Simulation summary

Nb₄Ta₃ZrN₈ (P3m1, no. 156) (at 12 GPa) was studied in r2SCAN, where its volume per atom equals 10.4 Å3/atom.
Within LDA, orthorhombic germanium selenide is found to have a volume per atom of 21.8 Å3/atom. Experiment gives GeSe (Pnma) a volume of 22.57 Å³/atom (diffraction).
Within r2SCAN, Pb3ZrTi2O9 (Pmm2) (-1% biaxial strain in the (001) plane) is found to have a cell parameter a of 3.942 Å, a cell length b of 11.72 Å, a c-axis lattice parameter of 4.412 Å, a D_calc of 7.760 g/cc, a mean nearest-neighbour distance of 2.018 Å and a shortest bond length from O to its first coordination sphere of 1.758 Å.
Within PBE, SnO₂ (tin dioxide) (P3₂21, no. 154) (on the lattice of TiO2) is found to have a mean nearest-neighbour distance of 1.972 Å and an average distance from the Sn site to its 4 nearest neighbors of 1.974 Å.
Sr2HfTiO6 (Amm2) was studied in PBEsol, where its d_max from Sr to its first coordination shell equals 3.093 Å.
Within PBEsol, GaIn₂As₃ (Imm2, no. 44) (remark: without LO-TO splitting) is found to have an ω_max(Γ) of 248 cm-1.
Within PBE+D3(BJ), Sb₂Te₃ (antimony telluride) (R3̄m, no. 166) (at 6 GPa) is found to have a volume per atom of 28.3 Å3/atom. As measured, Sb2Te3 (R-3m) at ambient pressure has a volume of 31.97 Å³/atom (302 K, diffraction).
Within SevenNet-l3i5 (machine-learned potential), TiSiO₄ (titanium orthosilicate) (P2, no. 3) (+1.5% uniaxial strain along [001]) is found to have a frequency of the lowest Γ-point optical mode (negative values denote imaginary frequencies) of 24.02 cm-1.
SnGe₆Pb (Pm, no. 6) was studied in MACE-MPA-0 (machine-learned potential), where its frequency of the lowest Γ-point optical mode (negative values denote imaginary frequencies) equals 38.82 cm-1.
Within PBE, NaKO (F4̄3m, no. 216) is found to have a static εr of 9.7.
Pt₃S₄Se₂ (P3̄m1, no. 164) was studied in TPSS (remark: doubtful: so small a gap may close between the k-points), where its calculated band gap Eg equals 0.05 eV.
Within PBE, NbWCo6 (P-6m2) (spins ferromagnetic) is found to have an electronic density of states near the Fermi level (within about 0.2 eV) of 0.837 states/eV per atom, a spin polarization around the Fermi energy of 7.13 % and a maximum site-projected spin moment of 0.424 μB.
Within r2SCAN+rVV10, ZrTe₅ (zirconium pentatelluride) (Cmcm, no. 63) is found to have a volume per atom of 34.0 Å3/atom.
Within PBE+D4, Bi₂Sb₂Se₃Te₃ (R3m, no. 160) is found to have a volume per atom of 30.1 Å3/atom.
NiCrAs (P6̄2m, no. 189) (-0.75% uniaxial strain along [11-20]) was studied in LDA, where its net magnetic moment μ equals 0.41 μB per atom. In the lab, unstrained NiCrAs (P-62m) shows a saturation moment per atom of 0.3713 μB (powder, 4.2 K, SQUID magnetometry).
zinc-blende SiGe (F4̄3m, no. 216) (+1.6% biaxial strain in the (110) plane) was studied in GW (G0W0 from PBE), where its calculated band gap Eg equals 0.88 eV. As measured, Si0.5Ge0.5 (alloy, amorphous) has an optical gap of 1.43 eV (film, hydrogenated a-Si,Ge:H, about 50 at.% Ge, magnetron sputtered, Tauc plot).
Within PBE, ZnTe (zinc telluride) (F4̄3m, no. 216) (at 3 GPa) is found to have a cell parameter a of 6.060 Å, a D_calc of 5.760 g/cc, a mean nearest-neighbour distance of 2.624 Å and an average distance from the Zn site to its 4 nearest neighbors of 2.624 Å. In experiments on ZnTe (F-43m) at ambient pressure, the density is 5.51 g/cm³ (300 K). In experiments on ZnTe (zincblende, F-43m) at ambient pressure, a = 6.102 Å.
Within WC, infinite-layer CuCaO₂ is found to have an electronic density of states near the Fermi level (within about 0.2 eV) of 0.180 states/eV per atom, a mean magnitude of the group velocity on the Fermi surface of 6.553 10⁵ m/s, a polycrystalline shear modulus in the Voigt-Reuss-Hill approximation of 75.29 GPa, a polycrystalline Young's modulus (Hill) of 190.6 GPa, a C11 of 336.0 GPa and a C12 of 157.5 GPa.
Within r2SCAN, VTaO₅ (Cmmm, no. 65) (at 1.5 GPa) is found to have an electronic density of states near the Fermi level (within about 0.4 eV) of 0.105 states/eV per atom.
Within PBE, Ga6PAs5 (P3m1) is found to have a cell parameter a of 4.022 Å, a c-axis lattice parameter of 19.89 Å, a D_calc of 4.909 g/cc and a mean nearest-neighbour distance of 2.459 Å.
SnIn₂NiAu₄ (Pmm2, no. 25) was studied in PET-OMat-S (machine-learned potential), where its volume per atom equals 20.3 Å3/atom.
fcc tin was studied in LDA (VWN), where its electronic density of states near the Fermi level (within about 0.2 eV) equals 0.530 states/eV per atom and its mean magnitude of the group velocity on the Fermi surface equals 14.92 10⁵ m/s.
Within PET-OMAD-S (machine-learned potential), SnAlLi₅Ag (R3m, no. 160) (-2.4% uniaxial strain along [0001], other dimensions held) is found to have a total energy per atom referenced to zero strain of 2.833 meV/atom and a uniaxial stress σ (positive in tension) of -2.326 GPa.
Within PBE, tetragonal lithium indium oxide (-1.2% biaxial strain in the (001) plane) is found to have an out-of-plane strain ε⊥ for the (001) orientation of 2.374 %.